Calculations on NiCu5 in P4/mmm, No. 123 with MACE-MPA-0 (machine-learned potential) yield a volume of 11.9 Å³ per atom. Calculations on Ni3Sb in Pm-3m, No. 221 with SevenNet-0 (machine-learned potential) yield a volume of 12.9 Å³ per atom. Experimentally, Ni3Sb (Pmmn) has a volume of 13.02 Å³/atom (diffraction). With PET-MAD-S 1.6 (machine-learned potential), we obtain for HfMoCo2Si2 in Pmc2_1, No. 26 a volume of 13.2 Å³ per atom. Calculations on SeO2 in P4_12_12, No. 92 with optB88-vdW yield a volume of 14.7 Å³ per atom. When SeO2 (P42/mbc) is measured, the volume is 14.58 Å³/atom (139 K, diffraction). Calculations on Rb3Co2F7 in Fmm2 with PBE+U yield a volume of 16.4 Å³ per atom. With GGA-PBEsol, we obtain for CuAu-ordered Ga0.5Al0.5N in P-4m2, No. 115 (uniaxial strain ∥ [001]: -2%) a volume of 10.9 Å³ per atom. With GFN1-xTB (tight binding), we obtain for MoSSe in P-3m1, No. 164 (remark: doubtful: it relaxed to a cell whose proportions differ from the given one's by over 8%) a volume of 19.1 Å³ per atom. Calculations on BaPbO3 in Imma, No. 74 (uniaxial strain ∥ [100]: -1.5%) with PET-OMat-S+D3(BJ) (machine-learned potential) yield a volume of 16.0 Å³ per atom. Experimentally, unstrained BaPbO3 (Imma) has a volume of 15.44 Å³/atom (diffraction). Calculations on Cu2H2OS in Pm, No. 6 (under biaxial strain of -1.6% in the (001) plane) with MACE-MPA-0 (machine-learned potential) yield a volume of 12.0 Å³ per atom. Calculations on TiSn2S3Se3 in P3m1, No. 156 (uniaxial strain ∥ [1-100]: -0.8%) with SevenNet-l3i5+D3(BJ) (machine-learned potential) yield a volume of 22.5 Å³ per atom. Calculations on AgIn in P3m1, No. 156 with GGA-PBEsol yield a volume of 20.2 Å³ per atom. With GGA-PBE, we obtain for LaTiFe4Si4 in C2/m, No. 12 a volume of 14.6 Å³ per atom.